Task: estimate the r2SCAN result for orthorhombic neodymium tungsten oxide (Nd2W3O12) [Pbcn] (remark: 4f moments left out).
Answer: net moment 0.00 μB/atom

Task: estimate the r2SCAN result for rhombohedral Sc-Cu-Ag compound ScCu17Ag [R3m].
Answer: net moment 0.00 μB/atom

Q: What does r²SCAN+rVV10 give for Cr3Si-type Mo3Si?
A: The net moment is 0.00 μB/atom.

Q: What does HSEsol give for orthorhombic La3GaOS5 [Pnma]?
A: The net moment is 0.00 μB/atom.

Q: What does HSE06 give for Ni16Ti7MoO32 [P-43m] (remark: the magnetic order is undecided)?
A: The net moment is 0.54 μB/atom.

Q: What does r2SCAN give for La15LuSi24O72 [P1]?
A: The net moment is 0.00 μB/atom.

Task: estimate the r2SCAN result for tetragonal magnesium chromium oxide (MgCrO4) [I41/a].
Answer: net moment 0.00 μB/atom

Task: estimate the r²SCAN+rVV10 result for Hf11N12 [P-1].
Answer: net moment 0.00 μB/atom

Task: estimate the r²SCAN+rVV10 result for cubic lead vanadium selenide (Pb31VSe32) [Pm-3m] (remark: the magnetic order is undecided).
Answer: net moment 0.05 μB/atom

Task: estimate the optB86b-vdW result for monoclinic zinc beryllium telluride (ZnBe2Te3) [Cc].
Answer: net moment 0.00 μB/atom

Q: What does r2SCAN give for Fe2Ni5Ga [P4/mmm]?
A: The net moment is 1.03 μB/atom.

Task: estimate the r²SCAN+rVV10 result for rhombohedral K2Ca(SeO3)2 [R-3m].
Answer: net moment 0.00 μB/atom

Task: estimate the r2SCAN result for RbIn11(PF6)12 [P-3m1].
Answer: net moment 0.00 μB/atom

Task: estimate the optB86b-vdW result for Ga2Se5 [Cc].
Answer: net moment 0.00 μB/atom

Q: What does vdW-DF3-opt2 give for rhombohedral mercury gallium sulfide (HgGa2S2) [R-3m]?
A: The net moment is 0.00 μB/atom.

Task: estimate the r²SCAN+rVV10 result for Cs2Pb2Se3 [I213].
Answer: net moment 0.00 μB/atom

Q: What does r²SCAN+rVV10 give for RbSbSe2 [P-1]?
A: The net moment is 0.00 μB/atom.

Task: estimate the r2SCAN result for Sr2Pd6As [C2/m].
Answer: net moment 0.00 μB/atom

Q: What does rev-vdW-DF2 give for Pt11HfS24 [R-3]?
A: The net moment is 0.00 μB/atom.

Task: estimate the HSEsol result for geikielite (MgTiO3) [R-3].
Answer: net moment 0.00 μB/atom

Task: estimate the r²SCANh result for monoclinic Ca8Ta11AsO38 [P2].
Answer: net moment 0.00 μB/atom

Q: What does optB86b-vdW give for orthorhombic gallium bromide (GaBr) [Cmcm]?
A: The net moment is 0.00 μB/atom.

Q: What does r2SCAN give for hexagonal Tb5Ge3C [P63/mcm] (remark: 4f moments left out)?
A: The net moment is 0.00 μB/atom.

Q: What does PBEsol give for rhombohedral In-Bi compound In5Bi [R32]?
A: The net moment is 0.00 μB/atom.

Q: What does HSE06 give for monoclinic chromium vanadium oxide (CrV2O5) [C2/c]?
A: The net moment is 0.00 μB/atom.

Task: estimate the r2SCAN result for Er2CuGe4O12 [P-1] (remark: 4f moments left out; the magnetic order is undecided).
Answer: net moment 0.05 μB/atom

Task: estimate the r²SCAN+rVV10 result for triclinic strontium vanadium oxide (SrV4O10) [P-1] (remark: the magnetic order is undecided).
Answer: net moment 0.13 μB/atom

Task: estimate the r2SCAN result for rhombohedral CdZnSeS [R3m].
Answer: net moment 0.00 μB/atom

Q: What does r2SCAN give for Nb3Cd2N [P4132]?
A: The net moment is 0.00 μB/atom.

Q: What does r2SCAN give for HfTiPd6 [P63/mmc]?
A: The net moment is 0.00 μB/atom.

Q: What does r2SCAN give for double perovskite Ca2FeMoO6?
A: The net moment is 0.40 μB/atom.
Experimentally, Ca2FeMoO6 (P21/c) has a net moment of 0.36 μB/atom (give or take 0.1, with Fe on 4% of the Mo sites, at 5 K, by SQUID magnetometry, on a polycrystal).

Task: estimate the r2SCAN result for SrAl2O4 [P63].
Answer: net moment 0.00 μB/atom